Measurements on unstrained HgSe (F-43m) find a = 6.082 Å (298 K). Measurements on unstrained HgSe (cubic, F-43m) find a density of 8.26 g/cm³. At the DFT (r2SCAN) level, zinc-blende HgSe in F-43m (-2% biaxial strain in the (111) plane) shows a lattice constant a of 6.150 Å, a density of 7.990 g/cm³, a mean distance to the nearest neighbour of 2.659 Å, a shortest distance from Hg to its first shell of neighbours of 2.659 Å, a longest distance from Hg to its first shell of neighbours of 2.666 Å and a strain normal to the (111) plane of 1.887 %.
At the hybrid DFT (HSE06) level, Sr2Ir2AlSi in No. 99 (-4.5% (001) biaxial strain) shows a volume of 24.0 Å³/atom.
According to PET-MAD-S 1.6 (machine-learned potential), MgRhZn in P-62m has an energy of formation of -0.37 eV/atom.
At the DFT (PBEsol) level, BaAu2P4 in No. 70 (-1% (010) biaxial strain) shows a lowest optical phonon at the zone centre (negative if imaginary) of 20.12 cm⁻¹.
At the DFT (PBEsol) level, Rb5K3S4 in No. 6 shows a hole mass (harmonic mean over directions) of 1.702 m_e, a shear modulus (Hill average) of 7.18 GPa, a Young's modulus (Hill average) of 18.95 GPa, a Poisson's ratio (Hill average) of 0.319 and a longitudinal speed of sound in a polycrystal of 3.072 km/s.
According to MS1, K2NaAgF6 in No. 225 (remark: doubtful: a missing or small moment may come from starting with too little spin, or none) has an energy of formation of -2.10 eV/atom.
At the rVV10 level, In2ZrH6 in P-3m1 (remark: doubtful: it relaxed to a cell whose proportions differ from the given one's by over 8%) shows a volume of 11.6 Å³/atom.
Experiment gives Mn3Sn (P63/mmc) an ordered moment of 3 μB (hexagonal, AB-stacked breathing kagome, for Mn, neutron diffraction). At the rev-vdW-DF2 level, hexagonal Mn3Sn shows a density of states within about 0.2 eV of the Fermi level of 0.860 states/eV per atom, a spin polarisation near the Fermi level of -29.72 % and a largest spin moment on one atom of 3.142 μB.